Formula  Symmetry  Case  Functional  Result  expt.
rutile manganese(II) fluoride  #136  -  GGA-PBEsol  lattice constant a 4.878 Å; lattice constant c 3.293 Å; density 3.938 g/cm³; mean distance to the nearest neighbour 2.093 Å  a = 4.865 Å (rutile, X-ray diffraction), density = 3.98 g/cm³ (single crystal)
Ni4GeSi3  R3  -1.5% biaxial strain in the (0001) plane  GGA-PBEsol  lattice constant a 6.268 Å; lattice constant c 8.032 Å; density 7.140 g/cm³; mean distance to the nearest neighbour 2.347 Å; shortest distance from Si to its first shell of neighbours 2.324 Å; longest distance from Si to its first shell of neighbours 2.865 Å  -
monoclinic VTaO₅  #11  -  GGA-PBE  lattice constant a 3.970 Å; lattice constant b 3.746 Å; lattice constant c 12.49 Å; density 5.575 g/cm³; mean distance to the nearest neighbour 1.802 Å; β of the conventional cell 90.12 °  -
rhombohedral Al₂AsSb  #160  -  GGA-PBE  lattice constant a 4.227 Å; lattice constant c 20.75 Å; density 3.890 g/cm³; mean distance to the nearest neighbour 2.541 Å; shortest distance from Sb to its first shell of neighbours 2.633 Å; longest distance from Sb to its first shell of neighbours 2.684 Å  -
parkerite-type Bi₂Pd₃Se₂  -  +1% isotropic strain within the (010) plane  GGA-PBEsol  lattice constant a 11.82 Å; lattice constant b 8.313 Å; lattice constant c 8.470 Å; density 9.855 g/cm³; mean distance to the nearest neighbour 2.563 Å; shortest distance from Bi to its first shell of neighbours 2.778 Å  Bi2Pd3Se2 (monoclinic parkerite-type, C2/m): a = 11.74, b = 8.434, c = 8.416 Å (single crystal, 296 K, single-crystal XRD, on the paper's own axes)
orthorhombic MoWNbSi₆  #42  -  GGA-PBEsol  lattice constant a 4.552 Å; lattice constant b 7.931 Å; lattice constant c 13.65 Å; density 7.293 g/cm³; mean distance to the nearest neighbour 2.615 Å  -
orthorhombic boron nitride  #42  uniaxially strained by +1% along [010]  rev-vdW-DF2  lattice constant a 2.512 Å; lattice constant b 6.623 Å; lattice constant c 4.345 Å; density 2.280 g/cm³; mean distance to the nearest neighbour 1.449 Å; shortest distance from N to its first shell of neighbours 1.449 Å  unstrained BN (hexagonal B12): density = 2.25 g/cm³ (X-ray density)
HoMn9Cd2  P63/mmc  -  GGA-PBE  lattice constant a 5.096 Å; lattice constant c 15.76 Å  -
Ge4SSe3  Pm  at 2 GPa  rev-vdW-DF2  lattice constant a 4.237 Å; lattice constant b 3.821 Å; lattice constant c 10.65 Å; density 5.387 g/cm³; mean distance to the nearest neighbour 2.533 Å  -
rhombohedral WTaC₂  #166  uniaxially strained by -0.8% along [11̄00]  GGA-PBEsol  lattice constant a 3.093 Å; lattice constant c 15.23 Å; density 15.28 g/cm³; mean distance to the nearest neighbour 2.185 Å; shortest distance from W to its first shell of neighbours 2.179 Å; longest distance from W to its first shell of neighbours 2.185 Å  -
cubic BiAlPb₂O₆  #225  at a pressure of 12 GPa  r²SCAN  lattice constant a 7.828 Å; density 10.33 g/cm³; mean distance to the nearest neighbour 2.066 Å; shortest distance from Pb to its first shell of neighbours 2.769 Å; longest distance from Pb to its first shell of neighbours 2.769 Å; change in volume -6.275 %  -
monoclinic copper thiophosphate  #6  -1.6% isotropic strain within the (001) plane  r²SCAN  lattice constant a 5.818 Å; lattice constant b 3.881 Å; lattice constant c 6.072 Å; density 4.237 g/cm³; mean distance to the nearest neighbour 2.164 Å; shortest distance from Cu to its first shell of neighbours 2.211 Å  -
Cs2Pb2Br3I3  Pmmm  at 1 GPa  GGA-PBEsol  lattice constant a 5.761 Å; lattice constant b 5.985 Å; lattice constant c 12.36 Å; density 5.067 g/cm³; mean distance to the nearest neighbour 3.194 Å; shortest distance from Cs to its first shell of neighbours 4.138 Å  -
tetragonal ScSi₂TaO₈  #119  +0.75% isotropic strain within the (110) plane  GGA-PBEsol  lattice constant a 6.487 Å; lattice constant c 5.961 Å; density 5.431 g/cm³; mean distance to the nearest neighbour 1.707 Å; shortest distance from Si to its first shell of neighbours 1.635 Å; longest distance from Si to its first shell of neighbours 1.635 Å  -
trigonal MoWTa₂Se₈  #156  uniaxially strained by +0.75% along [112̄0]  PBE+D3(BJ)  lattice constant a 3.352 Å; lattice constant c 25.33 Å; density 8.539 g/cm³; mean distance to the nearest neighbour 2.560 Å; shortest distance from Mo to its first shell of neighbours 2.538 Å; longest distance from Mo to its first shell of neighbours 2.545 Å  -
rhombohedral ScLuB₂S₆  #148  -  r²SCAN  lattice constant a 6.033 Å; lattice constant c 19.11 Å; density 3.588 g/cm³; mean distance to the nearest neighbour 1.981 Å  -